Simulation summary

PBE0 run on Mg2 O1 S1 (space group No. 65) finished: calculated min. direct gap = 3.998 eV
SG4 run on B2 PdAl, +1.2% biaxial strain in the (001) plane (remark: doubtful: the k-mesh, or the interpolation on it, may be too coarse) finished: atomic volume = 14.2 Å³/atom
PET-OMAD-S (machine-learned potential) run on Ge1 Li2 Mo1 N4 (space group No. 82), +1% biaxial strain in the (001) plane finished: strain energy = 0.675 meV atom⁻¹, average of the two in-plane principal stresses (tension taken as positive) = 0.944 GPa
r²SCAN run on Ag2ZnSnS4 (space group I-42m), +1% biaxial strain in the (110) plane (remark: without LO-TO splitting) finished: top zone-centre optical mode = 335 1/cm
HSE12 run on Bi1 In2 O6 Sb1 (space group No. 31) finished: atomic volume = 13.5 Å³/atom
HSE06 run on Ru1 Si2 Zr2 (space group No. 71), +1% uniaxial strain along [001], other dimensions held (remark: without LO-TO splitting) finished: top zone-centre optical mode = 438 1/cm
GFN1-xTB (tight binding) run on hcp Ag, -1% biaxial strain in the (11-20) plane finished: atomic volume = 18.8 Å³/atom; vs experimental value: unstrained Ag (P63/mmc): volume 17.81 Å³/atom (diffraction)
r²SCAN+D3(BJ) run on rhombohedral Sb₂Te₃ (space group No. 166) finished: unit cell dimension a = 4.280 Å, c-axis lattice parameter = 30.95 Å, crystallographic density D_x = 6.354 g/cc, nearest-neighbor distance averaged over all atoms = 3.030 Å, shortest center-to-vertex distance in the Te coordination polyhedron = 2.997 Å, longest Te bond length in the first coordination shell = 3.163 Å; vs experimental value: a = 4.25, c = 30.4 Å (tetradymite type, hexagonal axes), density 6.44 g/cm³ (298 K)
SOGGA run on Mo1 Nb2 V1 (space group No. 5) finished: atomic volume = 15.7 Å³/atom
HSE06+D3(BJ) run on Bi1 In2 Sb1 Te6 (space group No. 6), -3% biaxial strain in the (001) plane finished: calculated band gap E_g = 0.23 eV
AFQMC run on AgHS (space group Aem2) finished: energy of cohesion = 2.863 eV per atom
BLYP run on Ag3 C6 Li1 Na2 (space group No. 155) finished: heat of formation = 0.04 eV per atom